First-principles data

In experiments on unstrained BeGeN2 (Pmc21), the band gap is 4.9 eV (powder, diffuse reflectance).
Task: estimate the GLLB-SC result for BeGeN2 (I-42d) (+2.4% biaxial strain in the (001) plane, other dimensions held).
Answer: theoretical minimum direct energy gap 4.820 eV

Task: estimate the PBEsol result for Mg2MnHgTe4 (P3m1) (remark: not the ground state; without LO-TO splitting).
Answer: highest optical phonon frequency at Γ 267 1/cm

Experiment gives ZnTe (P63mc) a band gap of 2.3 eV (nanostructure, micro-photoluminescence of single nanowires at room temperature).
Q: What does evGW0@r²SCAN give for wurtzite ZnTe (P63mc) (+1.12% shear strain between [0001] and [1-100])?
A: The theoretical minimum direct energy gap is 2.602 eV.

Q: What does PET-OMat-S (machine-learned potential) give for Ru1 Si2 Ti2 (Immm, No. 71) (biaxially strained by +1.6% in the (001) plane, cell otherwise fixed) (remark: without LO-TO splitting)?
A: The highest optical phonon frequency at Γ is 452 1/cm.

Task: estimate the r2SCAN result for Au2InBi2Sb (P-4m2).
Answer: a-axis length 4.864 angstrom, length of lattice vector c 6.880 angstrom, density 10.70 g/cc, ⟨dNN⟩ 2.970 angstrom and average distance from Bi to its 4 nearest neighbors 2.979 angstrom

Task: estimate the PBEsol result for Cd3 Se7 Zn4 (R3m, No. 160) (biaxial ε∥ = +2%, (0001) plane) (remark: without LO-TO splitting).
Answer: highest optical phonon frequency at Γ 232 1/cm

Q: What does PBEsol give for HgBe3S2Se2 (Cmm2)?
A: The bulk modulus B0 is 78 GPa.

Q: What does HSE06 give for Al1 Li1 S2 (R-3m, No. 166) (remark: doubtful: the cell is unstable against strain in DFT)?
A: The C11 is 118.1 GPa, the C12 is 32.51 GPa, the C13 is 19.75 GPa, the C33 is 196.2 GPa and the C44 is -16.09 GPa.

Task: estimate the HSE06 result for Cu1 Rh1 Sc1 Si2 (F222, No. 22).
Answer: near-Fermi-level density of states (DOS, window half-width ≈ 0.4 eV) 0.439 states/eV per atom, maximum zone-centre phonon frequency ω_max of the modelled cell 489.4 1/cm and ScRh2Si2–ScCu2Si2 mixing energy (I4/mmm endmembers as reference) 64.14 meV atom⁻¹

Task: estimate the HISS result for In1 O3 Sn1 (P-31m, No. 162).
Answer: theoretical bandgap 3.03 eV

Q: What does LDA give for ScAuO2 (P63/mmc)?
A: The V/N is 13.2 Å^3/atom.

Task: estimate the r²SCAN+D3(BJ) result for zincblende Sn0.5Ge0.5 (0.5 GPa).
Answer: near-Fermi-level density of states (DOS, window half-width ≈ 0.2 eV) 0.012 states/eV per atom

Task: estimate the PBEsol result for Al3 As2 Bi1 (Imm2, No. 44).
Answer: E_f -0.22 eV atom⁻¹

Q: What does OFR2 give for As1 Ca2 Mg1 Sb1 (Cmc2_1, No. 36)?
A: The theoretical minimum direct energy gap is 1.103 eV.

Q: What does r2SCAN give for Al4 Ni1 (R-3m, No. 166) (at the lattice parameters of AgAl4)?
A: The near-Fermi-level density of states (DOS, window half-width ≈ 0.2 eV) is 0.392 states/eV per atom.

As measured, KH2N (P21/m) has a volume of 13.86 Å³/atom (diffraction).
Q: What does PET-OMat-S (machine-learned potential) give for KH2N (P21/m)?
A: The V/N is 13.9 Å^3/atom.

Q: What does LDA+SOC give for ZnSnTe2 (R-3m)?
A: The E_f is -0.20 eV atom⁻¹.

Q: What does r²SCAN-L give for O8 Si2 Ta1 Y1 (I-4, No. 82) (remark: doubtful)?
A: The electron band mass is 5.36 m_0.

Task: estimate the PBEsol result for MnP-type WP (Pnma, No. 62) (biaxial ε∥ = +1%, (010) plane).
Answer: softest optical mode frequency at q = 0 (negative if unstable) 121.5 1/cm

Q: What does LDA give for ordered Hf0.75Ti0.25Se1.25Te0.75 (P3m1, No. 156) (2 GPa)?
A: The near-Fermi-level density of states (DOS, window half-width ≈ 0.4 eV) is 0.322 states/eV per atom.

Q: What does HISS+SOC give for Al4 In1 N2 P3 (R3m, No. 160)?
A: The V/N is 16.9 Å^3/atom.

Measurements on In0.5Al0.5N (alloy, wurtzite, P63mc) find an optical gap of 2.56 eV (film, sputtered on sapphire, degenerate n-type 10^20-10^21 cm-3, Burstein-Moss shifted).
Task: estimate the evGW0@r²SCAN result for ordered In0.5Al0.5N (R3m, No. 160) (biaxial ε∥ = -0.8%, (10-10) plane).
Answer: theoretical bandgap 1.98 eV

Task: estimate the PET-OMAD-S (machine-learned potential) result for Al1 Ga4 Sr1 (P6/mmm, No. 191).
Answer: softest optical mode frequency at q = 0 (negative if unstable) 62.72 1/cm

Task: estimate the PBEsol result for BaMgAsBr (P4/nmm) (-2% biaxial strain in the (110) plane).
Answer: energy relative to the unstrained structure 5.391 meV atom⁻¹ and avg. in-plane stress (+ = tension) -1.581 GPa

Task: estimate the r2SCAN result for Al2 As1 Bi2 Ga1 (P3m1, No. 156) (remark: without LO-TO splitting).
Answer: highest optical phonon frequency at Γ 347 1/cm

Q: What does PET-MAD-S 1.6 (machine-learned potential) give for TlZnInCl6 (P312)?
A: The softest optical mode frequency at q = 0 (negative if unstable) is 38.90 1/cm.

Task: estimate the MACE-MPA-0+D3(BJ) (machine-learned potential) result for ordered InBr2I0.5Cl0.5 (Cm, No. 8) (remark: without LO-TO splitting).
Answer: highest optical phonon frequency at Γ 231 1/cm

Task: estimate the r²SCAN+D3(BJ) result for ordered In0.25Al0.75Se (P6_3mc, No. 186) (at the lattice parameters of InAl3Te4) (remark: without LO-TO splitting).
Answer: highest optical phonon frequency at Γ 418 1/cm

Task: estimate the rVV10 result for α-Bi2Te3 (-1.2% uniaxial deformation along [1-100]).
Answer: softest optical mode frequency at q = 0 (negative if unstable) 37.95 1/cm

Q: What does rVV10 give for ordered Hf0.25Zr0.75Br2 (R3m, No. 160)?
A: The E_f is -1.51 eV atom⁻¹.

Q: What does vdW-DF-cx give for Cu1 Mg3 Pt2 (Cmmm, No. 65)?
A: The E_f is -0.56 eV atom⁻¹.

Q: What does LDA give for S2 Sc3 (R-3m, No. 166)?
A: The E_f is -1.78 eV atom⁻¹.